Computed values

At the PBEsol level, hexagonal Nb₄B₂SnP [P6̄m2, hexagonal] (remark: without LO-TO splitting) shows a maximum zone-center phonon frequency (no LO-TO splitting) of 634 cm^-1.
At the BEEF-vdW level, cubic VMo [Pm3̄m, cubic] shows a bulk modulus B of 222 GPa.
At the r²SCAN level, rhombohedral Lu₂OSeF₂ [R3̄m, rhombohedral] (-2% biaxial strain in the (11-20) plane) shows an ε_s of 13.9.
At the PBEsol level, anatase TiO2 [I41/amd] shows a min. optical phonon freq. at Γ (imag. as negative) of 134.1 cm^-1, a mean κ_lat (T = 300 K) of 9.454 W/(m·K) and a lattice thermal conductivity κ_L along c at room temperature of 6.481 W/(m·K). In the lab, TiO2 (I41/amd) shows a thermal conductivity of 4.3 W/(m K) (film, 345 nm, along c, 295 K, time-domain thermoreflectance). In the lab, TiO2 (anatase, I41/amd) shows a thermal conductivity of 5.7 W/(m K) (300 nm polycrystalline sputtered film, through-thickness, electrical conductivity below 3 S/m, pulsed light heating thermoreflectance).
According to LAK, hexagonal TiCuGe [P6̄2m, hexagonal] (on the lattice of TiPdGe) has a near-Fermi-level density of states (DOS, window half-width ≈ 0.2 eV) of 0.934 states/eV per atom.
According to r²SCAN, ZnHfPtPd [F-43m] (on the lattice of MgHfPtPd) has a near-Fermi-level density of states (DOS, window half-width ≈ 0.2 eV) of 0.487 states/eV per atom, an avg. Fermi velocity v_F of 6.237 10⁵ m/s, a Drude ħω_p (rms average over x, y and z) of 5.617 eV and an orientationally averaged ρλ figure of merit of 10.27 10⁻¹⁶ Ω m².
At the PBEsol level, hexagonal TiVInC [P6₃mc, hexagonal] shows a formation enthalpy of -0.60 eV per atom.
According to SCAN+rVV10, half-Heusler LiZnAs [F-43m] (+2% uniaxial strain along [110]) has a mean atomic volume of 17.1 Å³ per atom.
According to PET-OMAD-S (machine-learned potential), triclinic InPSSe₃ [P1, triclinic] has a bulk modulus B of 19 GPa.
At the PBEsol level, tetragonal MnGaAl [P4₂/mmc, tetragonal] shows a mean atomic volume of 15.4 Å³ per atom.
According to r²SCAN, Ba3Ca5Cd2 [P1] has a mean atomic volume of 42.9 Å³ per atom.
At the HSE06 level, rhombohedral PtNi₃S₆ [R3, rhombohedral] shows a calculated VBM–CBM gap of 0.00 eV.